Crystal & Symmetry & System & Method & Remark & Result & experiment \\
\hline
Sc5As4Te & Immm & interstitial O & r²SCAN & - & binding energy Eb of one inserted O atom 2.26 eV; partial atomic volume of a single added O atom 12.9 Å3; change in the cell's net magnetic moment due to a single oxygen interstitial 0.00 μ_B & - \\
Ti4GeN2 & #63 & (130)-oriented surface & RPBE & - & RPBE-calculated hydrogen adsorption energy ΔE_H* -1.08 eV & - \\
Hf5Si3N & P63/mcm & interstitial N & r²SCAN & - & binding energy Eb of one inserted N atom 0.63 eV; partial atomic volume of a single added N atom 5.9 Å3; change in the cell's net magnetic moment due to a single nitrogen interstitial 0.00 μ_B & - \\
marcasite-type ruthenium diantimonide & #58 & (010)-oriented surface & r²SCAN & - & surface energy 1.19 J/m² & - \\
rock salt tantalum carbide & #225 & - & r2SCAN, quasi-harmonic to first order & - & αV/3 at 300 K (r2SCAN) 6.0 ×10⁻⁶ K⁻¹; mean αL (r²SCAN, 300–1000 K) 7.1 ×10⁻⁶ K⁻¹; Grüneisen γ (300 K, r²SCAN) 2.14; αV BT (300 K, r²SCAN) 5.99 MPa/K & linear thermal expansion coefficient = 6.7 10⁻⁶/K (ceramic, mean up to this temperature) \\
Si2Te & #2 & - & the single-layer tool (HSE06, on r2SCAN+D4's structure) & - & HSE06 energy gap of a single layer in vacuum 1.18 eV & - \\
BaGeTeO6 & #188 & gap: HSE06, wavelength: 589, thickness: 500 & r2SCAN with spin-orbit coupling, by independent particles and with the shift to HSE06's gap, at 589 nm & - & n(589 nm) with SOC (for ħω < direct Eg) 1.81; SOC-included birefringence at 589 nm (if the photon energy is less than the direct gap) 0.024 & - \\
TiSc3N4 & #65 & - & r²SCAN & - & atomic volume 10.8 A^3/atom & - \\
GaSc3O6 & #148 & (21-34)-oriented surface & r²SCAN & - & semilocal electron affinity χ = E_vac − EC 1.40 eV; IE (semilocal DFT) 6.36 eV & - \\
V2TaC & #20 & - & r²SCAN & - & atomic volume 12.8 A^3/atom & - \\
Ga2Mn3O8 & #12 & - & r2SCAN+U+rVV10 & - & atomic volume 10.5 A^3/atom & - \\
V2NiTe2O10 & #2 & - & r2SCAN+U & - & magnetic moment 0.00 μB/atom & - \\
Ni15Fe4As & #123 & - & r²SCAN & - & incompressibility 207 GPa & - \\
WZr7Sr8O24 & #2 & (11-1)-oriented surface & r²SCAN & - & surface energy 1.31 J/m² & - \\
K2MgSnO4 & I-4 & - & r²SCAN & - & calculated density 3.52 g/cc; signed distance to the hull of all other phases (positive above) 48 meV/atom; E_coh per atom 4.29 eV/atom & - \\
Ba2SrTeO6 & R-3 & - & r²SCAN & - & electron polaron level below the CBM 2.34 eV; stabilization energy due to electron self-trapping 0.79 eV; energy gain from electron self-localization on a metal or metalloid atom 0.79 eV & - \\
LaAsS & #62 & - & r2SCAN+rVV10 & - & ΔEf -1.93 eV/atom & - \\
CuPdV3 & #129 & - & r²SCAN & - & max. atomic moment 1.29 μ_B; Js 0.00 T; absolute value of the spin polarization at EF 0.00 %; E(lowest non-FM order) − E(FM) -23 meV per magnetic atom & - \\
LaGeBi & #63 & - & r2SCAN+rVV10 & - & incompressibility 64 GPa & - \\
Bi2Hf3Sb & #63 & - & r2SCAN+rVV10 & - & γ (most stable face and termination) 0.77 J/m²; electron work function for the energetically most favorable surface orientation and termination 4.42 eV & - \\
B82-AlZr2 & - & (10-12)-oriented surface & r2SCAN+rVV10 & - & work function 3.86 eV & - \\
Gd3NCl6 & P-1 & - & r²SCAN & the magnetic order is undecided & magnetic moment 0.00 μB/atom & - \\
double perovskite NbScBa2O6 & - & - & r2SCAN+rVV10 & - & ΔEf -3.50 eV/atom & - \\
ZnTi2N & #63 & Cl in an interstitial position & r²SCAN & - & binding energy Eb of one inserted Cl atom -1.00 eV; partial atomic volume of a single added Cl atom 15.4 Å3; change in the cell's net magnetic moment due to a single chlorine interstitial 0.00 μ_B & - \\
rock salt barium sulfide & #225 & - & evGW0 & - & computed band gap 4.09 eV & band gap = 3.78 eV (rock salt, indirect) \\
Al8Mn4Sc & #139 & - & r²SCAN & - & atomic volume 15.0 A^3/atom & volume = 14.99 Å³/atom (diffraction) \\
AlHg2CuSe4 & #82 & - & HSE06 & - & computed band gap 0.84 eV & - \\
CuPS3 & #136 & - & r2SCAN+rVV10 & - & ΔEf -0.30 eV/atom & - \\
BeCu2SiTe4 & #82 & face: (1 0 2) & a search for surface states (r2SCAN) & - & computed part of the energy gap Eg taken up by surface states 0.81 eV & - \\
Nb4Ti3Ba2O18 & #14 & O-site F & the study of a defect in HSE06 (on r2SCAN's structures) & - & HSE06-calculated depth ΔE of the deepest defect level from the closer of Ec and Ev 0.23 eV; dopant donor level below the CBM (HSE06) 0.23 eV & - \\
Ti4Ca3SrO12 & #6 & (010)-oriented surface & r²SCAN & - & surface energy 1.15 J/m² & - \\
Rh5NbTi6 & #71 & (001)-oriented surface & RPBE & - & RPBE-calculated chlorine adsorption energy ΔE_Cl* -2.003 eV & - \\